Simulation summary

HSE predicts that S2Ta (space group R-3m) has a density of states within about 0.2 eV of the Fermi level of 0.436 states/eV per atom and a mean Fermi velocity of 6.103 10⁵ m/s.

GGA-PBEsol predicts that BaCaZnS3 (space group Cmcm) has a mean electron mass of 0.45 m_e.

r²SCAN gives Nb (space group Fddd) a density of states within about 0.2 eV of the Fermi level of 1.062 states/eV per atom and a mean Fermi velocity of 5.842 10⁵ m/s.

r²SCAN gives P2Zn (space group Pna21) a lowest optical phonon at the zone centre (negative if imaginary) of 87.99 cm⁻¹, a mean lattice thermal conductivity at 300 K of 20.92 W/(m K) and a mean lattice thermal conductivity at 300 K with a single isotope of each element of 21.61 W/(m K). Experiment gives P2Zn (P41212) a thermal conductivity of 14 W/(m K) (single crystal, 300 K).

r2SCAN-L gives Cl6INa (space group R-3) an energy of formation of -0.7 eV/atom.

r²SCAN gives Ca2S2Te2Th (space group Cmmm) a volume of 31 Å³/atom.

GGA-PBEsol predicts that Hf2MgTi (space group P4/mmm) has an elastic constant C13 of 60.89 GPa, an elastic constant C33 of 98.89 GPa, an elastic constant C44 of 57.73 GPa, a Poisson's ratio (Hill average) of 0.280, a longitudinal speed of sound in a polycrystal of 3.981 km/s and a transverse speed of sound in a polycrystal of 2.200 km/s.

GGA-PBEsol gives BaZrO3 (space group R-3c) (remark: without LO-TO splitting) a top optical phonon of 790 cm-1. Experimentally, BaZrO3 (cubic perovskite, Pm-3m) has a highest zone-centre phonon of 520 cm⁻¹ (ceramic, IR spectroscopy).

DFT-LDA gives Ga4O8Sn (space group C2/m) (remark: doubtful: it includes the strain energy of another functional's geometry) an energy of formation of -2.1 eV/atom.

r²SCAN gives CSi11 (space group Pmm2) (remark: without LO-TO splitting) a top optical phonon of 714 cm-1.

HSE predicts that Hf2VIrO8 (space group Cmm2) has a calculated band gap of 1.1 eV.

r2SCAN+D3(BJ)-ATM gives AlBiCu2OSe3 (space group P1) a hole mass (harmonic mean over directions) of 1.913 m_e.

r²SCAN gives MgO2 (space group Pa-3) a lattice constant a of 4.826 Å, a density of 3.327 g/cm³, a mean distance to the nearest neighbour of 1.689 Å and a mean distance from O to its nearest neighbour of 1.497 Å. When it is measured, the density is 3.3 g/cm³. When MgO2 (Pa-3) is measured, a = 4.839 Å (nanostructure, powder XRD matched to a JCPDF card).

SCAN predicts that SrNbNO2 (space group I4cm) has a calculated band gap of 1.7 eV. Measurements on SrNbNO2 (alloy, I4/mcm) find a band gap of 1.9 eV (optical absorption edge).

DFT-LDA predicts that BaCu (space group P63/mmc) has a volume of 32 Å³/atom.

BEEF-vdW gives body-centered cubic Rb a calculated band gap of 0.0 eV. As measured, Rb (Im-3m) has a band gap of 0 eV (a metal, no gap).

r²SCAN predicts that O5Sc2Ti (space group Cmc21) has a calculated smallest direct gap of 3.742 eV.

HSE gives Pd2CuIn (space group I4/mmm) a volume of 15 Å³/atom.

PET-OMAD-S (machine-learned potential) predicts that IrRhAgGa (space group F-43m) (on the lattice of IrRhZnGa) has a lowest optical phonon at the zone centre (negative if imaginary) of 164.8 cm⁻¹.

HSE predicts that Sr2CdC3N6 (space group C2/m) has a calculated band gap of 4.0 eV.

AM05 gives ordered LiCaBr0.5Cl2.5 (space group P1) an energy of formation of -2.3 eV/atom.

r2SCAN+D3(BJ) gives HfS6Sn2 (space group R-3) (at 0.5 GPa) (remark: without LO-TO splitting) a top optical phonon of 333 cm-1.

HSE gives Ba2LaO6Ta (space group R-3) (remark: without LO-TO splitting) a top optical phonon of 795 cm-1.

DFT-LDA predicts that Y2Fe4Si3Ge (space group Amm2) (-1.2% biaxial strain in the (001) plane) has a calculated band gap of 0.0 eV.

r²SCAN gives InGaAlPAs2 (space group Cm) a mean electronic relative permittivity of 9.794 and a long-wavelength refractive index (mean over directions) of 3.130.

DD-r2SCANH gives Zn4SnGeO8 (space group F-43m) a calculated smallest direct gap of 3.785 eV.

HSE gives O4Se3Y4 (space group Amm2) (cell parameters taken from La4Se3O4) (remark: doubtful: the k-mesh, or the interpolation on it, may be too coarse) a calculated band gap of 1.1 eV.

r²SCAN gives ClFeKO6 (space group P312) (remark: without LO-TO splitting) a top optical phonon of 816 cm-1.

HSE06+D3(BJ) gives FI5P3Rh3 (space group P31m) a calculated band gap of 0.8 eV.

r²SCAN predicts that PdTa2 (space group I4/mcm) has a density of 14.99 g/cm³, a mean distance to the nearest neighbour of 2.669 Å, a lattice constant a of 6.390 Å, a lattice constant c of 5.081 Å and a shortest distance from Pd to another atom of 2.540 Å.

GGA-PBEsol predicts that Ga3Si4Zn (space group Imm2) has a lowest optical phonon at the zone centre (negative if imaginary) of 22.21 cm⁻¹.

PBE0 predicts that Br5NiRb2 (space group I4mm) has a net moment of 0.1 μB/atom.